DFT results

ordered CdSe0.75Te0.25 (space group No. 8) | DFT (LDA) | atomic volume 28.7 A^3/atom
cubic double perovskite CoPb2TeO6 | DFT-HSE06 (remark: not the ground state) | maximum local spin moment 2.713 μ_B; vs expt.: CoPb2TeO6 (P21/c): ordered moment = 2.43 μB (for Co, at 5 K, by neutron diffraction, on a powder)
Ta2O5 (space group Cmmm), -2% uniaxial strain along [010] | DFT-PBE (remark: without LO-TO splitting) | top zone-centre optical mode 862 cm-1
antiperovskite Sr3PbO (space group Pm-3m) | DFT-PBEsol | density 6.006 g/cm3 | avg. NN distance rNN 2.773 Å | lattice constant a 5.122 Å | ⟨dNN⟩ (Sr site, 2-fold coordination) 2.561 Å; vs expt.: a = 5.15 Å (diffraction)
Bi (elemental bismuth), isolated sheet | rev-vdW-DF2 | electron affinity (EA) 3.76 eV
ordered Ge0.25Si0.75O2 (space group No. 5) | DFT-PBEsol | effective mass of electrons 0.60 m_e
ordered Ta0.5Nb0.5N (space group No. 44) | DFT-PBE (remark: doubtful) | mean clamped-ion dielectric constant 22.82 | polarization-averaged long-wavelength refractive index 4.777
Ga1 In1 O3 (space group No. 161), -0.8% uniaxial strain along [11-20] | DFT-PBE | calculated band gap Eg 1.80 eV; vs expt.: unstrained Ga1 In1 O3 (β-Ga2O3 type, C2/m): band gap = 3.3 eV (approximate)
alpha-quartz silicon(IV) oxide (space group No. 152) | PBEsol+D3 | atomic volume 11.7 A^3/atom; vs expt.: volume = 12.56 Å³/atom (diffraction)
Cd1 Pb3 S4 (space group No. 166), +3% biaxial strain in the (0001) plane | DFT (LDA) (remark: doubtful: the gap is so narrow that the bands may be inverted) | effective mass of electrons 0.15 m_e
ordered WS1.25Se0.75 (space group No. 6), Pm order with 54% unlike pairs | GFN1-xTB (tight binding) | calculated band gap Eg 1.59 eV
rhombohedral lanthanum iron oxide, spins ferromagnetic | DFT-PBE | heat of formation -2.35 eV/atom; vs expt.: LaFeO3 (Pnma): formation enthalpy = -1374 kJ/mol (298 K)